First-principles data

crystal & space group & case & expt. & theory & remark & electron work function [eV] \\
\hline
MnP-type IrSi & - & (100) slab, slab thickness = 8.3 Å & IrSi (Pnma): work function 5.08 eV (photoemission in UHV) & rev-vdW-DF2 & - & 5.25 \\
TaAg3 & Pm-3m & (111) surface, 9.6 Å film & - & DFT-PBEsol & - & 4.50 \\
IrCoNiSi$_{6}$ & I4mm & (100) slab, slab thickness = 7.7 Å & - & revPBE & - & 4.62 \\
HfZrTiN$_{3}$ & Imm2 & (010) slab, slab thickness = 4.5 Å & - & DFT-PBE & - & 2.73 \\
WMoGeSi3 & Amm2 & (010) surface, 4.6 Å film & - & DFT-PBEsol & - & 4.49 \\
Ni$_{3}$In$_{2}$Bi$_{2}$ & C2/m & (001) slab, slab thickness = 10.2 Å & - & DFT-PBE & - & 3.82 \\
CrB-type VB & - & (001) slab, slab thickness = 5.9 Å & - & DFT-PBEsol & - & 4.09 \\
Li$_{2}$Zn & R3m & (11$\bar{2}$0) slab, slab thickness = 7.1 Å & - & DFT-PBE & - & 3.03 \\
ordered PtGe$_{0.5}$Si$_{0.5}$ & - & (100)-cut slab, thickness ≈ 8 Å, indexed as {110} in the underlying tetragonal cell, Ta substituted for the outermost Ge & - & DFT-r2SCAN & - & 4.72 \\
Mo2S2SeTe & - & Fe substituting for Mo (next to 3 S, 2 Se and 1 Te) in a sheet, 25% Fe & - & DFT-PBEsol & doubtful & 4.25 \\
TiMoC & I$\bar{4}$m2 & (100) slab, slab thickness = 4.2 Å & - & DFT-r2SCAN & - & 3.95 \\
SrPtGe$_{3}$ & I4mm & (100) slab, slab thickness = 4.5 Å & - & DFT-PBEsol & - & 4.10 \\